compound & space group & case & measured & functional & remark & result \\
\hline
AlInZr$_{2}$N$_{4}$ & Cmmm, #65 & - & - & PET-OMat-S (machine-learned potential) & - & lowest ω$_{opt}$(Γ) (< 0 if imaginary) 104.4 cm⁻¹ \\
GaAl2N3 & I-4m2 & - & GaAl2N3 (alloy, P63mc): band gap = 4.87 eV (film, optical transmittance and reflectance) & GGA-PBEsol & - & computed E$_{g}$ 3.14 eV \\
Ni3AgCu2In2 & Pmm2 & - & - & PET-OMat-S (machine-learned potential) & without LO-TO splitting & highest-frequency Γ mode without LO–TO splitting 225 cm⁻¹ \\
HfTiO$_{4}$ & Pc, #7 & - & HfTiO4 (orthorhombic, Pbcn): optical gap = 3.42 eV (film, annealed, indirect allowed transition, XPS Hf:Ti 0.38:0.62, optical absorption) & WC & - & computed E$_{g}$ 2.87 eV \\
K$_{3}$ZnH$_{5}$ & I4/mcm, #140 & +0.75% biaxial strain in the (100) plane & unstrained K3ZnH5 (I4/mcm): volume = 17.83 Å³/atom (diffraction) & GGA-PBEsol & - & cell volume per atom 16.6 A^3/atom \\
Ge$_{5}$SiN$_{8}$ & Pm, #6 & +1.5% uniaxial strain along [010] & - & GLLB-SC & - & computed E$_{g}$ 3.67 eV \\
MoFeB$_{2}$ & I4$_{1}$md, #109 & - & - & GGA-PBEsol & doubtful: it includes the strain energy of another functional's geometry & formation energy from the elements -0.46 eV per atom \\
PbB$_{2}$GeO$_{6}$ & R-3, #148 & - & - & HSE06@PBE & - & computed E$_{g}$ 5.21 eV \\